## TlNaI2 [P4/mmm], on the lattice of TlInI2
RPBE results
remark: without LO-TO splitting
highest optical phonon frequency at Γ: 88 1/cm

## AsCd<sub>2</sub>Cl [#156]
PBE+D3(BJ) results
remark: without LO-TO splitting
highest optical phonon frequency at Γ: 206 1/cm

## CdHgSe<sub>2</sub> [#115], +1% biaxial strain parallel to (001), zero out-of-plane strain
GGA-PBEsol results
remark: without LO-TO splitting
highest optical phonon frequency at Γ: 174 1/cm

## CdSeO<sub>4</sub> (cadmium selenate) [#63], at the lattice parameters of MgSeO<sub>4</sub>
CHGNet 0.3.0 (machine-learned potential) results
remark: without LO-TO splitting
highest optical phonon frequency at Γ: 893 1/cm

## AgCl<sub>2</sub>Li [#166]
PET-MAD-S 1.6 (machine-learned potential) results
remark: without LO-TO splitting
highest optical phonon frequency at Γ: 276 1/cm

## IrSe2 [P-3m1], +2.4% biaxial strain in the (0001) plane
PBE+D3(BJ) results
remark: without LO-TO splitting
highest optical phonon frequency at Γ: 212 1/cm

## LaLuMgS<sub>4</sub> [#107]
MACE-MPA-0 (machine-learned potential) results
remark: without LO-TO splitting
highest optical phonon frequency at Γ: 516 1/cm

## Ge (germanium)
GGA-PBEsol results
remark: without LO-TO splitting
highest optical phonon frequency at Γ: 289 1/cm
expt.: highest zone-centre phonon 300.5 cm⁻¹ (diamond cubic, 300 K, micro-Raman spectroscopy)